Simulation summary

compound, space group, system, method, remark, result, lab value
LiAg2Ga, Fm-3m, -, PET-MAD-S 1.6 (machine-learned potential), -, formation energy -0.20 eV per atom, -
NaCl-type BaTe, -, -, DFT (PBEsol), -, formation energy -1.78 eV per atom, formation enthalpy -64.4 kcal/mol (298 K)
B1 AgCl, -, "(001) surface, 21.8 Å film", DFT (r2SCAN), -, electron affinity 4.17 eV, AgCl (Fm-3m): electron affinity 3 eV
SiTiN2, R-3m, "(11-20) surface, 8.3 Å film", SevenNet-l3i5 (machine-learned potential), -, surface energy 2.17 J/m², -
tetragonal CaO6SrTi2, P4/mmm, -, DFT (PBE), -, lattice constant a 3.910 Å; lattice constant c 7.816 Å; density 4.439 g/cm³; mean distance to the nearest neighbour 2.108 Å; mean distance from Sr to its 12 nearest neighbours 2.785 Å, -
monoclinic BiGe2SbTe5, Cm, -, PET-OMAD-S (machine-learned potential), -, volume 30.6 Å³ per atom, -
tetragonal Al2CoCu, P4/mmm, "(110) surface, 6.0 Å film", DFT (PBEsol), -, surface energy 1.80 J/m², -
monoclinic AsCa12N4P3, Pm, -, HSE06+D3(BJ), doubtful: it includes the strain energy of another functional's geometry, energy of mixing from Ca3NAs and Ca3NP in the Pnma structure 1.058 meV/atom, -
trigonal Mo2O8Zr, P-3m1, "ultrathin sheet, 2 layers", DFT (LDA), -, ionization potential 9.09 eV, -
hexagonal In, P6_3/mmc, "(0001) surface, 13.8 Å film", PBEsol+D3(BJ), -, density of states within about 0.2 eV of the Fermi level 0.509 states/eV per atom, -
rhombohedral Bi2GeTe4, R3m, -, hybrid DFT (HSE06), "doubtful: the step to a band edge, which was taken from another method's bands, may not hold here", calculated band gap 0.41 eV, "Bi2GeTe4 (trigonal, R-3m): band gap 0.19 eV"
monoclinic AlAs3GaIn, Pm, -, DFT (PBEsol), -, hole mass (harmonic mean over directions) 0.085 m_e, -
tetragonal AgAuCa2Sb4, P-4m2, "neutral gold-site vacancy (V_Au), 32-atom cell", DFT (r2SCAN), -, density of states within about 0.4 eV of the Fermi level 0.505 states/eV per atom, -
WMoO6, Pmn21, -, r2SCAN+rVV10, -, volume 12.3 Å³ per atom, -
PdPtCl4, -, sheet, hybrid DFT (HSE06), -, electron affinity 4.59 eV, -
tetragonal ordered In0.5Ga0.5Se, P4/mmm, -, DFT (LDA), -, density of states within about 0.4 eV of the Fermi level 0.413 states/eV per atom, -
trigonal CoGe2, P-3m1, "(10-10) surface, 5.3 Å film", DFT (PBE), -, mean distance to the nearest neighbour 2.397 Å; distance between the film's outermost nuclei 3.669 Å; shortest distance between two atoms 2.385 Å, -
monoclinic HfSi8TaZr6, Pm, -, DFT (LDA), -, calculated band gap 0.00 eV, -
B3 AlSb, -, -, SCAN, -, formation energy -0.21 eV per atom, formation enthalpy -50.4 kJ/mol
rhombohedral Be4CdS3Se2, R3m, -, PET-OMAD-S (machine-learned potential), -, volume 17.2 Å³ per atom, -
BeZnS2, P3m1, "neutral Be-on-S antisite (next to 3 Be and 1 Zn), under -3% of biaxial strain in the (0001) plane, 36-atom cell", DFT (PBEsol), "doubtful: a missing or small moment may come from starting with too little spin, or none", net spin moment of the cell 0.000 μB; largest spin moment on one atom 0.000 μB, -
monoclinic MnSi4V, C2/m, "(100) surface, 7.5 Å film", DFT (PBEsol), doubtful, surface energy 2.31 J/m², -
cubic CaNa3Se4Y, P-43m, "lanthanum at the yttrium position (La_Y), 1 in 4", DFT (PBEsol), -, substitution energy -0.45 eV, -
CoAl, C2/m, "(001) surface, 7.8 Å film", DFT (PBEsol), -, net magnetic moment 0.16 μB per atom, -